DFT results

PtNi$_3$Al$_4$ (I4/mmm) / DFT-r2SCAN / average volume per atom: 12.5 Å³ per atom
Al$_5$PAsSb$_3$ (Imm2) / PET-OMAD-S (machine-learned potential) / average volume per atom: 25.9 Å³ per atom
Cu$_3$Ag$_3$O$_2$ (P1) / BEEF-vdW / average volume per atom: 14.0 Å³ per atom
V5Se2S2 (C2/m) / DFT-PBEsol / average volume per atom: 14.4 Å³ per atom
PuCoC2 (Amm2) / rVV10 / average volume per atom: 12.6 Å³ per atom
lanthanum scandate (LaScO$_3$) (P2$_1$/m) / DFT-HSE06 / average volume per atom: 15.9 Å³ per atom [expt.: LaScO3 (Pnma): volume = 13.31 Å³/atom (diffraction)]
Ba$_2$RhNi$_2$ (R-3m) / DFT-PBEsol / average volume per atom: 28.5 Å³ per atom
InGa2AsSb2 (Cm) / DFT-r2SCAN / average volume per atom: 28.7 Å³ per atom